Calculated properties

According to GGA-PBEsol, the (100) surface of MgLaNO (space group Pca21) (8.5 Å film) has an electron affinity of 1.8 eV.
According to HISS, the (100) ordered Cs₀.₅Li₀.₅I surface (space group P4/nmm, tetragonal) (11.0 Å film) has an electron affinity of 1.6 eV.
At the HSE06 hybrid DFT level, the (001) CoPSe surface (space group Pbca, orthorhombic) (5.5 Å film) shows an electron affinity of 4.6 eV.
At the HSE06+D3 level, a nanosheet of Ga₃TeSeS (space group Cm, monoclinic) (1 layer) (remark: doubtful) shows an electron affinity of 3.4 eV.
At the vdW-DF-cx level, a sheet of InGa5Te3Se3 (space group Cm) (1 layer) (remark: doubtful) shows an electron affinity of 3.7 eV.
According to WC, the (100) CdSn₄Se₅ surface (space group I4/m, tetragonal) (14.0 Å film) has an electron affinity of 3.9 eV.
At the HSE06 hybrid DFT level, the (100) Ca₂Zr₃O₈ surface (space group C2/m, monoclinic) (10.5 Å film) shows an electron affinity of 0.7 eV.
According to HSE12, the (110) KAuC₂ surface (space group P4/mmm, tetragonal) (6.0 Å film) has an electron affinity of 2.2 eV.
At the HSE06 hybrid DFT level, the (112̄0) In₂Al₃P₃Sb₂ surface (space group R3m, rhombohedral) (4.2 Å film) shows an electron affinity of 3.5 eV.
At the r2SCAN meta-GGA level, the (101) BaMg₂Bi₂ surface (space group I4/mmm, tetragonal) (8.8 Å film) shows an electron affinity of 3.4 eV.
According to rev-vdW-DF2, a nanosheet of ordered GaSe₀.₅S₀.₅ (space group R3m, rhombohedral) (3 layers) (remark: doubtful) has an electron affinity of 4.8 eV.
According to GGA-PBEsol, I substituting for At (2-fold site) in a sheet of LaAt3 (1 in 24) has an electron affinity of 3.7 eV.
According to r2SCAN+D3(BJ), a sheet of PtSSe (remark: doubtful) has an electron affinity of 4.4 eV.
According to r2SCAN+rVV10+SOC, the (100) Pb₄SnS₅ surface (space group C2/m, monoclinic) (12.0 Å film) has an electron affinity of 3.9 eV.
At the HSE06 hybrid DFT level, the (112̄0) SrMg₂As₂ surface (space group P3̄m1, trigonal) (4.4 Å film) shows an electron affinity of 2.7 eV.
At the SCAN+rVV10 level, the (100) surface of AgGaO2 (space group Pna21) (10.9 Å film) shows an electron affinity of 5.3 eV.
According to rev-vdW-DF2, the (100) RuPS surface (space group P2₁/c, monoclinic) (5.3 Å film) has an electron affinity of 5.1 eV.
According to MS2, a nanosheet of ordered GaTe₀.₅Se₀.₅ (space group P3m1, trigonal) (2 layers) (remark: doubtful: the run may have ended in a false, metastable or unconverged electronic or spin state) has an electron affinity of 3.7 eV.
At the HSE12 level, the (112̄0) BeCd₃S₂Te₂ surface (space group R3m, rhombohedral) (4.2 Å film) shows an electron affinity of 3.1 eV.
At the DFT-LDA level, the (110) face of perite (PbBiO₂Cl) (10.2 Å film) shows an electron affinity of 3.6 eV.
According to GGA-PBEsol, the (112̄0) Pb₂CdSe₂Te surface (space group P3̄m1, trigonal) (8.6 Å film) has an electron affinity of 3.9 eV.
According to r2SCAN meta-GGA, the (001) Fr₅HF₄ surface (space group I4/m, tetragonal) (12.3 Å film) has an electron affinity of 0.4 eV.
At the PBE0@PBE level, the (001) surface of wolframite-type MgWO4 (space group P2/c) (4.9 Å film) shows an electron affinity of 2.3 eV.
According to HSEsol, the (100) Ba₂CdBi₂ surface (space group Cmc2₁, orthorhombic) (7.5 Å film) has an electron affinity of 3.2 eV.
When SrTe (Fm-3m) is measured, the electron affinity is 2.4 eV (temperature dependence of conductivity and thermionic emission). According to DFT-LDA, the (101̄0) SrTe surface (space group P6₃/mmc, hexagonal) (15.9 Å film) has an electron affinity of 3.6 eV.
At the r2SCAN+rVV10+SOC level, the (010) Mg₅CdS₆ surface (space group C2/m, monoclinic) (11.1 Å film) shows an electron affinity of 3.2 eV.
According to GGA-PBEsol, the (010) K₂Li₂ThS₄ surface (space group C2/m, monoclinic) (8.2 Å film) has an electron affinity of 2.8 eV.
According to rVV10, a nanosheet of ordered Zr₀.₅Ti₀.₅I₂ (space group Cm, monoclinic) (3 layers) (remark: doubtful) has an electron affinity of 4.0 eV.
At the HSE06 hybrid DFT level, the (110) Cu₂O₃ surface (space group Fdd2, orthorhombic) (14.9 Å film) shows an electron affinity of 7.3 eV.
According to SCAN+rVV10, the (100) K₂TlBr₃ surface (space group Immm, orthorhombic) (9.3 Å film) has an electron affinity of 1.6 eV.
According to revTPSS, a sheet of TiS3 (space group Cmcm) (2 layers) has an electron affinity of 5.1 eV.
According to GGA-PBEsol, the (11-20) surface of LaYGeSe (space group R3m) (4.2 Å film) has an electron affinity of 3.1 eV.